First-principles data

According to rev-vdW-DF2, a sheet of Na2PtI6 [R-3] (2 monolayers) has an energy of cleavage of 0.22 J m-2.
At the DFT-PBEsol level, the (100) surface of MgPtPd4 [Cmmm] (3.9 Å film) shows an E_vac − EF of 4.79 eV.
According to hybrid DFT (HSE06), ferrous pseudobrookite (FeTi2O5) has a calculated HOMO-LUMO gap of 1.739 eV and a max. atomic spin moment ms of 3.532 Bohr magnetons.
At the optB88-vdW level, Zn substituting for Cu in CaCu2Si [P63/mmc] (1 in 16) (remark: doubtful: it includes the strain energy of another functional's geometry) shows a substitution energy of 0.07 eV.
According to DFT-PBEsol, O substituting for N (site 3 of 5) in Hf3Nb4C2N5 [P1] (1 in 10) has a near-Fermi-level density of states (DOS, window half-width ≈ 0.4 eV) of 0.315 states/eV per atom.
At the DFT (LDA) level, the (010) Hf2NbWC4 surface [C2/m] (7.9 Å thick film) shows a near-Fermi-level density of states (DOS, window half-width ≈ 0.2 eV) of 0.412 states/eV per atom.
According to hybrid DFT (HSE06), a neutral nitrogen-site vacancy (v_N) (next to 1 Hf, 1 Ti and 4 V) in HfTi2VN4 [P4mm] (supercell size: 32 atoms) has a near-Fermi-level density of states (DOS, window half-width ≈ 0.4 eV) of 0.313 states/eV per atom.
At the PET-MAD-S 1.6 (machine-learned potential) level, MgSe [I-43m] shows a compression modulus of 35 GPa. Experiment gives MgSe (Fm-3m) a bulk modulus of 62.8 GPa (powder, energy-dispersive X-ray diffraction under pressure).
At the DFT (r2SCAN) level, a neutral nitrogen self-interstitial (N_i) in ordered Ga0.4Al0.6N [R3m] (40-atom simulation cell, with respect to the elemental phases) shows a defect formation energy of 4.78 eV.
At the mBEEF level, a rhenium substitutional on silver (Re_Ag) in chalcopyrite AgAlS2 (1 out of 8) shows a net magnetic moment of the simulation cell (spin only) of 2 Bohr magnetons and a max. atomic spin moment ms of 1.317 Bohr magnetons.
At the hybrid DFT (HSE06) level, the (001) AgNiO2 surface [C2/c] (9.9 Å thick film) (remark: doubtful: it includes the strain energy of another functional's geometry) shows a surface energy γ of 0.41 J m-2.
According to SCAN+rVV10, the (0001) AcAt3 surface [P63/m] (4.9 Å thick film) has an E_vac − E_CBM of 3.06 eV.